{"compound": "ZnHf3N", "space_group": "Cmcm, no. 63", "method": "r2SCAN+rVV10", "bulk modulus [GPa]": 166}
{"compound": "chalcopyrite LiInSe2", "space_group": "I-42d", "method": "G0W0@r2SCAN, with spin-orbit coupling where it matters, at 300 K", "DOS mass of holes mdh from G0W0 quasiparticle bands [m₀]": 0.92}
{"compound": "Sn2Cd2Sb3P", "space_group": "C2, no. 5", "method": "r2SCAN+rVV10", "phonon mean free path at which the normalized cumulative κL reaches 0.5 (BTE with r2SCAN, T = 300 K) [nm]": 154.6, "four-phonon contribution to the total scattering rate of heat-carrying phonons at 300 K (dispersion-corrected r2SCAN) [%]": 15.9}
{"compound": "Hf3O", "space_group": "R-3c", "system": "wavelength: 555, thickness: 200", "method": "PBEsol", "minimum plasma energy over polarizations [eV]": 1.77, "ωp,mid/ωp,max (principal values)": 0.63, "reflectance R at λ = 555 nm [%]": 50, "−ε′/ε″ (555 nm)": 0.00, "L* value": 76.2, "a* (+ red, − green)": -1}
{"compound": "KCu6P2", "space_group": "P4/mmm", "method": "r²SCAN", "net magnetization [Bohr magnetons per atom]": 0.00}
{"compound": "GaV6C4", "space_group": "Cmcm, no. 63", "method": "r²SCAN", "formation energy [eV atom⁻¹]": -0.57}
{"compound": "TlNi2Sc2", "space_group": "P4/mbm, no. 127", "method": "r²SCAN", "net magnetization [Bohr magnetons per atom]": 0.00}
{"compound": "La2SeF4", "space_group": "R-3m, no. 166", "method": "r²SCAN", "ion-clamped dielectric constant (r²SCAN)": 4.09}
{"compound": "Ga4GeSb2Se", "space_group": "I-42m", "system": "(102) surface", "method": "r²SCAN", "surface energy [J m⁻²]": 0.58}
{"compound": "Hf6ScN8(100) surface", "space_group": "Fm-3m, no. 225", "method": "r²SCAN", "surface energy [J m⁻²]": 1.61}
{"compound": "Zn2TeS", "space_group": "Cm, no. 8", "method": "r²SCAN", "bulk modulus [GPa]": 61}
{"compound": "CdAg2SiS4", "space_group": "Pmn21, no. 31", "method": "r²SCAN", "formation energy [eV atom⁻¹]": -0.58}
{"compound": "TiZr2N", "space_group": "Immm, no. 71", "method": "r²SCAN", "crystal density [g cm⁻³]": 5.99, "energy relative to competing phases [meV/atom]": 31, "cohesive energy [eV atom⁻¹]": 6.25, "total density of states (TDOS) at EF [per eV per atom]": 0.60}
{"compound": "Ni2ThP2", "space_group": "Pnma, no. 62", "method": "r²SCAN", "hyperbolic window width ΔE [eV]": 0.00, "C* (CIE L*C*h)": 2, "L* value": 71.6, "a* (+ red, − green)": -1, "b*": -2, "minimum plasma energy over polarizations [eV]": 2.31}
{"compound": "MnRh", "space_group": "Pm-3m", "method": "r²SCAN", "remark": "the magnetic order is undecided", "largest site-resolved magnetic moment [μB]": 3.71, "magnetization [T]": 1.75, "abs(P(EF)) [%]": 67, "ferromagnetic stabilization energy relative to the lowest competing magnetic order [meV per magnetic atom]": 2, "experiment": "MnRh (tetragonal CuAu (L1_0) type, P4/mmm): ordered moment = 2.3 μB (for Mn, 77 K, neutron diffraction)"}
{"compound": "InO2H(001) surface", "space_group": "Pmn21, no. 31", "method": "r2SCAN+rVV10", "remark": "may be polar", "surface energy [J m⁻²]": 1.13}
{"compound": "weberite-type U2Ba2O7(011) surface", "method": "r²SCAN", "remark": "may be polar", "surface energy [J m⁻²]": 1.03}
{"compound": "LaHfSbO6", "space_group": "P312", "method": "r²SCAN", "bulk modulus [GPa]": 139}
{"compound": "BiSc2O", "space_group": "P4/nmm, no. 129", "method": "r2SCAN+rVV10", "formation energy [eV atom⁻¹]": -2.05}
{"compound": "Al3Co2(10-10) surface", "space_group": "P-3m1, no. 164", "method": "r²SCAN", "surface energy [J m⁻²]": 1.88}
{"compound": "GaZnAgS3", "space_group": "C222, no. 21", "method": "r²SCAN", "atomic volume [Å³/atom]": 20.8}
{"compound": "InYO3", "space_group": "P63cm, no. 185", "method": "G0W0@r2SCAN", "electron energy at the onset of rapid impact ionization from G0W0 [eV]": 9.93, "theoretical G0W0 band gap used for the impact ionization rates [eV]": 4.03, "G0W0 onset energy for rapid impact ionization by hot holes [eV]": 12.0, "electron lifetime τ(Ec + 15 eV) from G_0W_0 [fs]": 1.57, "experiment": "band gap = 3.8 eV (powder, diffuse reflectance edge)"}
{"compound": "In3Se4", "space_group": "Fd-3m", "method": "r²SCAN", "modulus of elasticity in shear [GPa]": 11, "modulus of elasticity [GPa]": 31}
{"compound": "Ti3P", "space_group": "P42/n, no. 86", "method": "r²SCAN", "bulk modulus [GPa]": 150}